DFT results

We ran DFT (PBEsol) on ordered Mg₀.₅Zn₀.₅Te (space group P3m1, trigonal) (-1.6% biaxial strain parallel to (0001)) and found that its strain normal to the (0001) plane is 1.108 %. We ran DFT (PBEsol) on ordered Sn₀.₁₂₅Si₀.₈₇₅C (space group P3m1, trigonal) (+1.2% biaxial strain parallel to (0001)) and found that its mean electron effective mass is 0.38 m_e. When TaNbO5 (space group P1) is calculated with HSE06@PBE, the computed band gap is 4.70 eV. We ran DFT (LDA) on orthorhombic MgGeN₂ (space group Pna2₁, orthorhombic) and found that its lattice constant a is 5.457 Å, its lattice constant b is 6.562 Å, its lattice constant c is 5.133 Å, its density is 4.515 g/cm³, its mean distance to the nearest neighbour is 1.899 Å and its shortest distance from N to its first shell of neighbours is 1.841 Å. In the lab, MgGeN2 (Pna21) shows a = 5.502, b = 6.625, c = 5.184 Å (293 K, powder XRD, on the paper's own axes) and a density of 4.41 g/cm³ (X-ray density, X-ray powder diffraction). We ran hybrid DFT (HSE06) on a sheet of CuNiO4 (+3% biaxial strain in its plane) and found that its largest spin moment on one atom is 0.329 μB. When AlGaCu₂O₄ (space group P3̄m1, trigonal) (+2% biaxial strain parallel to (0001)) is calculated with DFT (PBEsol), the volume is 10.9 Å³/atom. We ran HSE06@PBE on Sn₃SrO₄ (space group Cm, monoclinic) and found that its computed band gap is 1.41 eV. We ran DFT (PBEsol) on NiLa₂SiS₆ (space group P4/mmm, tetragonal) and found that its volume is 18.5 Å³/atom. When CoAs (space group Cmc2₁, orthorhombic) is calculated with DFT (PBEsol), the density is 8.409 g/cm³, the mean distance to the nearest neighbour is 2.306 Å, the lattice constant a is 10.53 Å, the lattice constant b is 6.063 Å, the lattice constant c is 4.967 Å and the mean distance from the Co site to its 8 nearest neighbours is 2.410 Å. Experimentally, CoAs (Pnma) has a density of 8.22 g/cm³ (300 K). When TiBi₂MgO₆ (space group R3̄, rhombohedral) (-3% biaxial strain parallel to (0001)) is calculated with DFT (PBEsol), the volume is 11.7 Å³/atom. When VWS₃Se (space group P3m1, trigonal) is calculated with r2SCAN+D3(BJ)-ATM, the formation energy is -0.96 eV/atom. When Ga₅InAs₅Sb (space group P3m1, trigonal) (+2.4% biaxial strain parallel to (0001)) is calculated with DFT (LDA), the volume is 24.8 Å³/atom. We ran DFT (LDA) on AlAg (space group Pm, monoclinic) (+1.5% biaxial strain parallel to (001)) and found that its density of states within about 0.2 eV of the Fermi level is 0.287 states/eV per atom. We ran DFT (PBE) on InAlAsSb (space group R3m) (at 2 GPa) and found that its volume is 28.6 Å³/atom. We ran LAK on ordered Ge₀.₅Si₀.₅C (space group Pmm2, orthorhombic) and found that its density of states within about 0.2 eV of the Fermi level is 0.233 states/eV per atom and its mean Fermi velocity is 7.904 10⁵ m/s. We ran DFT (LDA) on NbMoN2 (space group P-3m1) and found that its formation energy is -1.36 eV/atom. We ran PET-MAD-S 1.6 (machine-learned potential) on a nanosheet of CdSnO₂ (remark: without LO-TO splitting) and found that its highest zone-center phonon frequency is 529 cm-1. When Li₃AsO₄ (space group I4/mmm, tetragonal) is calculated with DFT (PBE), the mean electron effective mass is 1.08 m_e. When CaPbTi2O6 (space group Pmm2) is calculated with WC (remark: doubtful: it includes the strain energy of another functional's geometry), the formation energy is -2.98 eV/atom. We ran DFT (PBEsol) on TiZrHf₂Si₄ (space group Pm, monoclinic) (+1.5% biaxial strain parallel to (001)) and found that its density of states within about 0.2 eV of the Fermi level is 0.271 states/eV per atom, its energy relative to the unstrained cell is 6.260 meV/atom and its mean in-plane stress, positive in tension is 4.112 GPa. We ran DFT (PBEsol) on MgHgZnS3 (space group P3m1) (-2.4% biaxial strain in the (0001) plane) and found that its strain normal to the (0001) plane is 1.981 %. We ran MACE-MPA-0 (machine-learned potential) on GeO2 (space group P41212) and found that its energy relative to the Fd-3m structure is -107.4 meV/atom. We ran PET-OMat-S+D3(BJ) (machine-learned potential) on SnZnCs₆Te₆ (space group Cm, monoclinic) and found that its formation energy is -0.85 eV/atom. When Zn2SeTe (space group P3m1) (-0.75% biaxial strain in the (11-20) plane) is calculated with Stillinger-Weber (force field), the volume is 25.4 Å³/atom.